Task: estimate the VASP (PBEsol with hybrid band edges) result for a 4H-SiC crystal grown in hydrogen (10^0 bar, 1600 °C, anion share 1) with Al incorporated at 10^18.7 cm⁻³ (remark: hydrogen from H2 or its compound with the anion, whichever gives it the lower chemical potential; in holes, at the solubility limit).
Answer: log10 of the doping limit in cm⁻³ 17.01

Q: What does r²SCAN+rVV10 give for a (12-32) slab of simple cubic Po?
A: The workfunction is 4.54 eV.

Q: What does r²SCAN+rVV10 give for the (001) surface of BaRhIrSb2 (space group I-4m2) (another cut)?
A: The γ_surf is 0.78 J m⁻².

Task: estimate the vdW-DF3-opt2 result for PbAc2I2 (space group R-3m).
Answer: calculated density 6.98 g/cm³

Task: estimate the r²SCAN result for BaPtP (space group P-6m2, No. 187).
Answer: magnetic moment per atom 0.00 μB/atom

Task: estimate the r²SCAN result for Ni₂SbTe₂ (space group Amm2, No. 38).
Answer: V/N 21.2 Å3/atom
Measurements on Ni2SbTe2 (P63/mmc) find a volume of 20.63 Å³/atom (diffraction).

Q: What does r²SCAN give for Sc₃RuOs₂P₃ (space group Amm2, No. 38)?
A: The magnetic moment per atom is 0.00 μB/atom.

Task: estimate the HSE (33% exact exchange) defect energies with PBEsol corrections in mass action result for GaAs, doped with 10^15.5 cm⁻³ C, grown at 550 °C with anion share 0.42.
Answer: log₁₀(p/cm⁻³) 15.50

Q: What does HSE give for CaPdF₄ (space group I4/mcm, No. 140)?
A: The electronic band gap at the HSE06 level is 3.43 eV.

Q: What does GGA-PBE give for ScNi4Al8 (space group I4/mmm)?
A: The calculated E_gap is 0.00 eV.

Task: estimate the r²SCAN+rVV10 result for CsRbPtGe (space group P3m1, No. 156).
Answer: V/N 36.8 Å3/atom

Q: What does HSE give for BaHo₂BeO₅ (space group P4/mbm, No. 127) (remark: 4f levels left out)?
A: The calculated direct gap E_g^dir is 4.43 eV.

Q: What does Quantum ESPRESSO (PBE, equivalent core) give for the NC–Si–NH–Si(NH)(O)–F surface dimer under −1% strain?
A: The O(1s) core-electron binding energy shift is -0.62 eV and the Si 2p XPS shift of the right-hand atom is 3.36 eV.

Task: estimate the VASP (PBE) result for Sr incorporated into Al₃₀Ga₆N₃₆.
Answer: defect level above the VBM 0.9574 eV, common logarithm of the hole capture coefficient C_h -9.11 cm³/s, T_peak (DLTS) 505 K and electron radiative capture coefficient 0.168 10⁻¹³ cm³/s

Task: estimate the r²SCAN+rVV10 result for ordered CdTe₀.₇₅Se₀.₂₅ (space group Pmm2, No. 25).
Answer: calculated density 5.74 g/cm³, signed distance to the hull of all other phases (positive above) 8 meV/atom and E_coh per atom 2.50 eV per atom

Q: What does r²SCAN give for Mg₃Ni₇B₂ (space group R-3m, No. 166)?
A: The calculated E_gap is 0.00 eV.

Q: What does r²SCAN give for NaScS2 (space group R-3m)?
A: The shear modulus G is 39 GPa and the Young's modulus of elasticity is 95 GPa.

Q: What does r²SCAN+rVV10 give for LaIr₅ (space group P6/mmm, No. 191)?
A: The calculated E_gap is 0.00 eV.
Measurements on it find a band gap of 0 eV (D2d, a metal, no gap).

Q: What does r²SCAN give for PrCo₂In (space group Pmma, No. 51)?
A: The calculated density is 7.88 g/cm³, the signed distance to the hull of all other phases (positive above) is 89 meV/atom and the D(E_F) is 0.51 per eV per atom.

Q: What does GGA-PBE give for LaN₂ (space group I4/mmm, No. 139) (ISPIN = 1)?
A: The formation enthalpy is -0.82 eV per atom.

Q: What does our DFT code (r²SCAN) give for 10^18.36 cm⁻³ Be-doped GaAs from growth at 500 °C and anion share 0.57 (remark: an upper limit)?
A: The log₁₀(compensating charge density/cm⁻³) is 12.

Task: estimate the r²SCAN result for Ba₂PtH₆ (space group I4/mmm, No. 139).
Answer: formation enthalpy -0.59 eV per atom

Q: What does PBE0 give for Bi₂Si₆O₁₅ (space group P6₃/m, No. 176)?
A: The formation enthalpy is -2.55 eV per atom.

Task: estimate the r²SCAN+rVV10 result for the (001) surface of Ta5WPb (space group P4/nmm).
Answer: workfunction 4.36 eV

Q: What does r²SCAN give for FeSi₅₃ (space group F-43m, No. 216)?
A: The formation enthalpy is 0.05 eV per atom.

Q: What does G₀W₀@r²SCAN give for TlScTe₂ (space group R-3m, No. 166) (start: r²SCAN)?
A: The min. E_g^dir (G0W0, r2SCAN start) is 1.44 eV and the r2SCAN-based G0W0 direct–fundamental gap difference is 0.52 eV.

Q: What does r²SCAN+rVV10 give for TaReO₆ (space group C2, No. 5)?
A: The calculated direct gap E_g^dir is 1.60 eV.

Q: What does our DFT code (PBE, 216 sites) give for NV⁻ in 3C-SiC?
A: The fine-structure parameter D is 969.7 MHz, the ¹³C Fermi contact term at C1 is 53.0 MHz and the carbon-13 dipolar hyperfine constant b at the C1 site is 21.7 MHz.

Q: What does r²SCAN+D4 give for a (0001) slab of 2H-MoS₂?
A: The γ_surf is 0.17 J m⁻².

Q: What does our DFT code (r²SCAN) give for ZnO, doped with 10^15.1 cm⁻³ Li, grown at 1100 °C with anion share 0.77 and 10^0 bar of hydrogen, annealed at 1100 °C (remark: hydrogen from H2 or its compound with the anion, whichever gives it the lower chemical potential)?
A: The Fermi level at 300 K is 0.289 eV, the acceptor ionisation energy is 0.234 eV, the log₁₀ of the solubility C_sol in cm⁻³ is 20.83 and the supersaturation in energy terms is -1.90 eV.

Q: What does r²SCAN give for a (111) slab of α-TiAu?
A: The workfunction is 4.08 eV.

Task: estimate the r²SCAN result for FeNiP (space group P-62m, No. 189).
Answer: calculated E_gap 0.00 eV